Computed values

Fe2VSn (Fm-3m); revPBE; Fe spin moment 1.60 μB; V spin moment 0.00 μB
magnetoplumbite-type barium ferrite; r²SCANh; Fe spin moment 3.95 μB; O spin moment 0.41 μB [measured: ordered moment 4.27 μB (single crystal, for Fe, 4 K, single-crystal neutron diffraction)]
SrFe2As2 (I4/mmm); r²SCAN+rVV10; Fe spin moment 2.83 μB [measured: ordered moment 0.94 μB (for Fe)]
Ca3Fe2Si3O12 (Ia-3d); vdW-DF2; Fe spin moment 3.84 μB
holmium orthoferrite (HoFeO<sub>3</sub>); PBE0 (remark: 4f moments left out); Fe spin moment 3.98 μB [measured: ordered moment 4.6 μB (for Fe, 43 K)]
rutile FeF2 (P42/mnm); HSEsol; Fe spin moment 3.43 μB [measured: ordered moment 3.93 μB (rutile, single crystal, for Fe, high-energy nonresonant magnetic x-ray diffraction)]
Fe2TiO4 (Imma); vdW-DF-cx; Fe spin moment 3.12 μB [measured: Fe2TiO4 (phase not stated): ordered moment 4.2 μB (for Fe, 4.2 K)]
CuFeSe<sub>2</sub> (copper iron diselenide) (P-42m, #111); HSE06; Fe spin moment 3.65 μB
orthorhombic perovskite samarium ferrite; RPBE (remark: 4f moments left out); Fe spin moment 3.62 μB [measured: ordered moment 3.692 μB (single crystal, for Fe, single-crystal neutron diffraction at 300 K)]
marcasite-type FeSe2 (Pnnm); PBE+U; Fe spin moment 3.43 μB
Fe<sub>2</sub>P (diiron phosphide) (P-62m, #189); optB88-vdW; Fe spin moment 2.17 μB [measured: ordered moment 1.7 μB (single crystal, for Fe, 77 K, polarized neutron diffraction at liquid-nitrogen temperature)]
Fe<sub>2</sub>SiO<sub>4</sub> (ferrous orthosilicate) (Pnma, #62); HSE06+D3 (remark: D3 may have made this false); Fe spin moment 3.47 μB [measured: ordered moment 3.83 μB (fayalite, for Fe, 35 K, M2 site, neutron diffraction)]